compound; symmetry; case; functional; remark; result; experiment
ZnPt2Fe; P4/mmm; -; r²SCAN; -; lowest optical phonon frequency at Γ (imaginary shown as negative) 77.56 cm^-1; -
NbMoB2; Amm2; -; r²SCAN+SOC; -; volume 10.8 Å3/atom; -
Au2SiS3; Cc; -; HSEsol+SOC; -; "theoretical direct gap Eg,dir 2.795 eV; directional harmonic mean hole mass ⟨1/mh*⟩⁻¹ 0.615 m₀"; -
HfCdCu2Se2Te2; Fmm2; -; HISS; -; theoretical direct gap Eg,dir 2.054 eV; -
ZnNiLa2; R3m; -; GGA-PBEsol; without LO-TO splitting; top zone-centre optical mode 201 cm^-1; -
Ta2VB2; P4/mbm; -; GGA-PBEsol; without LO-TO splitting; top zone-centre optical mode 688 cm^-1; -
CaGe4O9; C2; -; rigid-ion Morse (force field); -; incompressibility 110 GPa; -
AlGa3In4Sb8; P-4m2; -; r²SCAN; -; theoretical direct gap Eg,dir 0.221 eV; -
ZnIr2Y3; P4/mmm; -; r²SCAN; doubtful: the k-mesh, or the interpolation on it, may be too coarse; resistivity ρ at 300 K 15.8 uOhm cm; -
ZrNbSi; Ima2; -; WC; -; volume 17.3 Å3/atom; -
vulcanite cupric telluride; -; -; HSE06+D3(BJ); without LO-TO splitting; top zone-centre optical mode 220 cm^-1; -
gold; -; -; r²SCAN; -; incompressibility 154 GPa; bulk modulus 173.2 GPa (fcc, 293 K)
IrTi2B2; P4/mbm; -; r²SCAN; -; D(E) averaged from about 0.2 eV below to about 0.2 eV above EF 0.421 states/eV per atom; -
CsClF6; R-3m; +1% uniaxial strain along [11-20]; r²SCAN; -; "lowest optical phonon frequency at Γ (imaginary shown as negative) 41.53 cm^-1; ε∞ (isotropic average) 2.315; mean long-wavelength refractive index 1.522"; -
CuCd2; P4/mmm; -; GGA-PBEsol; -; ρ × λ parallel to the c axis 10.66 10⁻¹⁶ Ω m²; -
RhNb; P2/m; -; PET-OMat-S (machine-learned potential); without LO-TO splitting; top zone-centre optical mode 203 cm^-1; -
VGeO4; I-4; -2% uniaxial strain along [001]; HSE; -; maximum spin magnetic moment on a single atom 0.798 Bohr magnetons; -
L10 FeNi; -; -; HSE; doubtful: it relaxed to a cell whose proportions differ from the given one's by over 8%; "D(E) averaged from about 0.2 eV below to about 0.2 eV above EF 0.270 states/eV per atom; spin polarization near EF -20.79 %; maximum spin magnetic moment on a single atom 3.420 Bohr magnetons"; Fe0.5Ni0.5 (alloy, Fm-3m): ordered moment 2.6 μB (for Fe, neutron diffraction and magnetometry)
tantalum monoarsenide; I4_1md; uniaxial strain ε = +1.5% along [001]; r²SCAN; without LO-TO splitting; top zone-centre optical mode 254 cm^-1; unstrained TaAs (non-centrosymmetric body-centred tetragonal, I41md): highest zone-centre phonon 260.9 cm⁻¹ (single crystal, 300 K, polarized Raman scattering)
TaNO; I41md; -4.5% biaxial strain in the (001) plane, other dimensions held; PET-MAD-S 1.6+D3(BJ) (machine-learned potential); without LO-TO splitting; top zone-centre optical mode 859 cm^-1; unstrained TaNO (P21/c): highest zone-centre phonon 835 cm⁻¹ (powder, Raman at ambient conditions)
Ag2CdI4; I-42m; +1.2% biaxial strain in the (100) plane; GGA-PBEsol; -; volume 36.4 Å3/atom; -
Mg2CdS2Se; R3m; -; GGA-PBEsol; -; formation energy from the elements -1.11 eV/atom; -
ThCa2S4; Cmmm; -; GGA-PBEsol; -; incompressibility 40 GPa; -
Ir4MnEr; F-43m; -; PET-OMat-S (machine-learned potential); not the ground state; incompressibility 188 GPa; -